Computed values

At the HISS level, hexagonal TiPdAl (space group P63/mmc) shows a calculated band gap of 0.00 eV. According to HSE06, hexagonal VRuGe (space group P-6m2) (at the lattice parameters of NbRuGe) has an electronic density of states near the Fermi level (within about 0.2 eV) of 0.515 states/eV per atom and a mean Fermi speed of 5.314 10⁵ m/s. At the PET-OMat-S (machine-learned potential) level, tetragonal BaAgSi6 (space group P4/mmm) shows an enthalpy of formation of 0.09 eV/atom. At the HSE06 level, monoclinic SrCaC4N4S4 (space group C2) shows a calculated direct band gap of 4.910 eV. At the PBEsol level, trigonal Co2Si2Ge (space group P-3m1) (at the lattice parameters of Co2Ga2Ge) shows a ρλ along the c-axis of 27.51 10⁻¹⁶ Ω m². According to DD-r²SCANH, tetragonal AgTlI2 (space group I4/mcm) (at 3 GPa) has a calculated band gap of 2.25 eV. At the GFN1-xTB (tight binding) level, 2H-WSe2 (+2.25% [1-100]/[11-20] shear strain) (remark: without LO-TO splitting) shows an ω_max(Γ) of 311 cm^-1. Experiment gives unstrained WSe2 (P63/mmc) a highest zone-centre phonon of 310 cm⁻¹ (resonant Raman scattering). According to PBEsol+SOC, trigonal Y3PTe2 (space group P-3m1) (remark: doubtful: it includes the strain energy of another functional's geometry) has an enthalpy of formation of -1.52 eV/atom. According to HSE06, CdPbF6 (space group R-3) (remark: doubtful: it relaxed to a cell whose proportions differ from the given one's by over 8%) has a calculated band gap of 4.26 eV. According to PET-MAD-S 1.6+D3(BJ) (machine-learned potential), Be4Mg3Se2Te5 (space group R3m) has a minimum optical phonon frequency ω_min at the Γ point (imaginary modes negative) of 22.26 cm^-1. At the WC level, tetragonal K2MnF2Cl4 (space group I4/mmm) shows an enthalpy of formation of -1.85 eV/atom. According to MACE-MPA-0 (machine-learned potential), Ti3Pd5 (space group P4/mmm) (-1.5% biaxial strain in the (001) plane) has a minimum optical phonon frequency ω_min at the Γ point (imaginary modes negative) of 65.33 cm^-1. According to PBEsol, rhombohedral Hf2ZnN (space group R-3m) (-1.2% (0001) biaxial strain) has a calculated band gap of 0.00 eV. At the PET-OMAD-S (machine-learned potential) level, tetragonal Ti3Ir2Pt (space group P4/mmm) (+2.4% (001) biaxial strain) (remark: without LO-TO splitting) shows an ω_max(Γ) of 288 cm^-1. At the HSE12 level, Zr2InN (space group P63/mmc) (+2% biaxial strain in the (11-20) plane) shows a calculated band gap of 0.00 eV. At the HSE06 level, monoclinic Cs2ThSnS4 (space group P2/m) (remark: doubtful: it includes the strain energy of another functional's geometry) shows an enthalpy of formation of -1.46 eV/atom. According to PBEsol, cubic MgZrRu4 (space group F-43m) (+1% (001) biaxial strain) (remark: without LO-TO splitting) has an ω_max(Γ) of 319 cm^-1. According to GW (G₀W₀@HSE06), rhombohedral MgAl2TiO6 (space group R3) (-2.4% uniaxial strain parallel to [0001]) has a calculated band gap of 6.36 eV. At the N12 level, orthorhombic La2PdSi (space group Amm2) shows an enthalpy of formation of -0.80 eV/atom. At the r2SCAN level, Li2Tl2SSe3 (space group C2) shows an enthalpy of formation of -0.75 eV/atom. According to HSE06, monoclinic CsRbAu2I2F4 (space group Cm) (remark: doubtful) has a reciprocal of the direction-averaged inverse hole effective mass of 1.937 m_e. According to HSE03, orthorhombic BAl2P3 (space group Immm) has a minimum optical phonon frequency ω_min at the Γ point (imaginary modes negative) of -534.0 cm^-1. According to r2SCAN, tetragonal Zn4CdS3Se2 (space group I4mm) has an enthalpy of formation of -0.64 eV/atom. According to PBEsol, trigonal SrMg2P2 (space group P-3m1) (+0.8% uniaxial strain parallel to [0001]) (remark: without LO-TO splitting) has an ω_max(Γ) of 313 cm^-1. According to r²SCAN+SOC, orthorhombic TiRh2Sn (space group Fmmm) has a calculated band gap of 0.00 eV. At the PET-MAD-S 1.6 (machine-learned potential) level, TiSi2-type RuAl2 (at 3 GPa) (remark: without LO-TO splitting) shows an ω_max(Γ) of 478 cm^-1. At the PBEsol level, tetragonal Sr4SnS5 (space group I4/mmm) shows an electron effective mass of 0.16 m_e. At the LDA level, SrAgGaN (space group P4/nmm) (remark: doubtful: it includes the strain energy of another functional's geometry) shows an enthalpy of formation of -0.53 eV/atom. According to PBEsol, hexagonal ScNiZn4 (space group P-6m2) (at the lattice parameters of YNiZn4) has a phonon-limited basal-plane resistivity at room temperature of 58.71 μΩ·cm, a ρph(300 K) along c of 34.29 μΩ·cm, an electron-phonon coupling constant λ of 0.850 and an electron MFP at room temperature of 3.153 nm. At the HISS level, orthorhombic PdO2F (space group C2221) shows a V/N of 11.5 Å³/atom. At the GFN1-xTB (tight binding) level, orthorhombic GeSi2 (space group Imma) (-1% uniaxial strain parallel to [010]) shows an E(ε) − E(0) of 0.821 meV atom⁻¹ and a uniaxial stress (tension positive) of -1.165 GPa. At the Stillinger-Weber (force field) level, Zn3Hg2Te5 (space group R3m) shows a minimum optical phonon frequency ω_min at the Γ point (imaginary modes negative) of 23.59 cm^-1.